Q: What does DFT-r2SCAN give for neutral V_O in YGd3O6 (space group Ia-3) (O-rich)?
A: The E_form is 6.85 eV.

Task: estimate the G₀W₀@r²SCAN (with r²SCAN's spin-orbit coupling added) result for Hg2GeSe4 (space group I-4).
Answer: calculated min. direct gap (G0W0, incl. SOC) 1.23 eV and calculated direct QP gap minus fundamental QP gap (G_0W_0, SOC included) 0.00 eV

Task: estimate the r²SCANh result for cubic germanium monotelluride (space group Fm-3m).
Answer: calculated smallest direct band-gap energy E_g,dir 0.41 eV, ρ 6.27 g cm⁻³ and ΔE vs. competing phases 81 meV per atom
Experimentally, it has a density of 6.16 g/cm³ (cubic, 298 K).

Q: What does DFT-r2SCAN give for Fe4YGe2 (space group P4_2/mnm)?
A: The max. atomic moment is 2.70 μ_B, the μ_0M is 1.09 T, the magnitude of the spin polarization at the Fermi level is 31 % and the min(E_non-FM) − E_FM is 40 meV per magnetic atom.
In the lab, Fe4YGe2 (Pnnm) shows an ordered moment of 0.63 μB (polycrystal, for Fe, 1.5 K, neutron powder diffraction).

Q: What does r²SCAN+U give for CdZn8Fe3P8O32 (space group P-1) (remark: the magnetic order is undecided)?
A: The magnetic moment per atom is 0.23 μB per atom.

Q: What does r²SCAN+U give for Ca3Mg2FeC6O18 (space group P-1)?
A: The G is 42 GPa and the elastic modulus is 111 GPa.

Q: What does DFT-r2SCAN give for RbSr2Nb3O10 (space group P4/mbm)?
A: The formation enthalpy is -3.07 eV/atom.

Task: estimate the DFT-r2SCAN result for a Pt8Ca2P(131) slab (space group Amm2).
Answer: surface energy γ 1.51 J/m²